[DFT-HSE06] ordered In0.5Ga0.5S, sheet, in the unit cell of InGaSe2 (remark: doubtful): electron affinity = 4.55 eV
[DFT-PBE] HfTaW [Imma]: density of states within about 0.2 eV of the Fermi level = 1.093 states/eV per atom
[DFT-r2SCAN] Na9Ga4 [Cmcm], external pressure of 2 GPa: lattice constant a = 5.179 Å, lattice constant b = 8.974 Å, lattice constant c = 26.25 Å, density = 2.644 g/cm³, mean distance to the nearest neighbour = 2.814 Å, shortest distance from Na to its first shell of neighbours = 2.916 Å
[DFT (LDA)] ZnGe2SnO5 [P3m1] (remark: doubtful: it includes the strain energy of another functional's geometry): energy of formation = -1.42 eV per atom
[DFT-PBEsol] Y5GaN6 [P-6m2]: energy of formation = -1.44 eV per atom
[DFT-PBEsol] ordered Li0.8Na0.2F [I4/mmm] (remark: doubtful): hole mass (harmonic mean over directions) = 2.259 m_e
[DFT (LDA)] Li6CaCl8 [Fm-3m]: lowest optical phonon at the zone centre (negative if imaginary) = 102.0 cm⁻¹
[PET-OMat-S (machine-learned potential)] Fe5ZnO8 [F-43m], under uniaxial strain of +2.4% in the [110] direction, other dimensions fixed: energy relative to the unstrained cell = 4.890 meV/atom, uniaxial stress, positive in tension = 5.636 GPa
[PET-OMAD-S (machine-learned potential)] SnSi11 [Cm]: elastic Debye temperature = 475.3 K
[RPBE] PdVGeSi [Pm], in the unit cell of PdNiGeSi: density of states within about 0.2 eV of the Fermi level = 0.593 states/eV per atom
[PBE+D2] In2Te3, sheet, -1% in-plane biaxial strain: work function = 5.20 eV
[PBE+U] Ni2Se3O8 [C2/c]: net moment = 0.00 μB per atom
[GFN1-xTB (tight binding)] Ti3HfCN3 [R3m] (remark: without LO-TO splitting): top optical phonon = 566 cm⁻¹
[DFT-r2SCAN] ScCu2GaO4 [P-3m1], -1.5% biaxial strain parallel to (0001): lowest optical phonon at the zone centre (negative if imaginary) = 53.16 cm⁻¹
[DFT-r2SCAN] In2GaAl3Sb3As3 [Cm]: energy of formation = -0.32 eV per atom
[MACE-MPA-0 (machine-learned potential)] SiGe [P-6m2], -1% biaxial strain in the (10-10) plane (remark: without LO-TO splitting): top optical phonon = 407 cm⁻¹ [measured: Si0.5Ge0.5 (diamond-type random alloy, Fd-3m): highest zone-centre phonon 490 cm⁻¹ (film, 300 K, Raman scattering)]
[DFT-PBE] Cu2ScAlO4 [C2/m], under uniaxial strain of +1% in the [010] direction, other dimensions fixed: mean electron mass = 0.63 electron masses
[LAK] MoSe2, sheet, -1% biaxial strain in its plane: electron affinity = 3.92 eV
[DFT-PBE] ordered In0.25Ga0.75N [Cm], +1.5% biaxial strain parallel to (100): calculated smallest direct gap = 0.724 eV [measured: In0.25Ga0.75N (alloy, wurtzite, P63mc): band gap 2.71 eV (film, spectroscopic ellipsometry)]
[GW (G0W0 from PBE)] HfPtS4 [P2/m], -4.5% uniaxial deformation along [001]: calculated smallest direct gap = 1.549 eV
[DFT-PBE] Ba2AlSbO6 [P4/mmm]: energy of formation = -2.37 eV per atom
[r²SCAN+rVV10] La2NiSnO6 [P2_1/c], opposite spins on successive (001) layers: net moment = 0.00 μB per atom
[DFT-PBE] GaAlBP3 [P3m1]: hole mass (harmonic mean over directions) = 0.335 m_e
[DFT-PBEsol] PbSe [F-43m]: volume = 39.1 Å³ per atom [measured: PbSe (Fm-3m): volume 28.71 Å³/atom (diffraction)]
[PET-OMAD-S (machine-learned potential)] Au [Fm-3m]: volume = 16.9 Å³ per atom [measured: volume 16.96 Å³/atom (diffraction)]
[DFT (LDA)] CsCl-type RuGa: volume = 13.1 Å³ per atom [measured: volume 13.64 Å³/atom (diffraction)]
[EAM (force field)] Pt3Fe [R-3m]: volume = 13.9 Å³ per atom [measured: Pt3Fe (Pm-3m): volume 14.42 Å³/atom (diffraction)]
[DFT-r2SCAN] Ba2CaTi3O9 [Cmm2]: mean electron mass = 0.67 electron masses
[vdW-DF2] MnFeCo3Ni3 [P-4m2]: volume = 12.2 Å³ per atom
[DFT-HSE06] CuAu-ordered AgInSe2: calculated smallest direct gap = 0.710 eV [measured: AgInSe2 (chalcopyrite, I-42d): band gap 1.24 eV]
[DFT-r2SCAN] SiC [P3m1]: energy relative to the wurtzite structure = -3.21 meV/atom
[DFT-PBEsol] Ta2Se5 [Pmm2]: density of states within about 0.4 eV of the Fermi level = 0.414 states/eV per atom